Computed values

15R-ZnS (R3m), (11-20) surface, 7.7 Å film by DFT (PBE) -> electron affinity 3.62 eV [observed: ZnS (zincblende, F-43m): electron affinity = 3.9 eV]
wurtzite AlN (10-10), 8.0-Å-thick slab by HSE06@PBE -> electron affinity 2.65 eV [observed: AlN (wurtzite, P63mc): electron affinity = 1.9 eV (298 K)]
alpha-GeSe (#62), 2D sheet, N = 2 layers by DFT-LDA -> electron affinity 4.06 eV [observed: GeSe (Pnma): electron affinity = 4.27 eV (ionisation energy less the band gap)]
CdI2-type HfSe2, 2D sheet, N = 5 layers by DFT (PBE) -> electron affinity 5.13 eV
ordered AlAs0.5Sb0.5 (11-20) (#156), 4.2-Å-thick slab by HSE06@PBE -> electron affinity 3.49 eV
ordered Na0.5Li2.5P (11-20) (#156), 10.8-Å-thick slab by DFT-LDA -> electron affinity 2.49 eV
BN (#187), 2D sheet, number of layers: 1 by rev-vdW-DF2 -> electron affinity 1.68 eV [observed: BN (cubic, F-43m): electron affinity = -0.3 eV]
rock-salt ScN (Fm-3m), (001) surface, 9.0 Å film by LAK -> electron affinity 3.13 eV
Na2BrF (110) (#123), 5.6-Å-thick slab by HSE06@PBE -> electron affinity 1.93 eV
NaReO4 (001) (#88), 11.5-Å-thick slab by DFT (PBEsol) -> electron affinity 4.56 eV
ordered RbCl0.5I0.5 (110) (#123), 8.8-Å-thick slab by HSE06@PBE -> electron affinity 1.45 eV
Cs2MgCdBr6 (10-10) (#164), 6.6-Å-thick slab by DFT (PBEsol) -> electron affinity 2.28 eV
1T-PtSe2 (P-3m1), sheet, 1 layer by optB88-vdW -> electron affinity 4.52 eV
rock-salt RbF (001), 14.4-Å-thick slab by r2SCAN meta-GGA -> electron affinity 0.35 eV
Rb2S3 (100) (#36), 3.7-Å-thick slab by PBE+D3(BJ) -> electron affinity 2.89 eV
AlBN2 (010) (#8), 6.7-Å-thick slab by optB88-vdW -> electron affinity 2.92 eV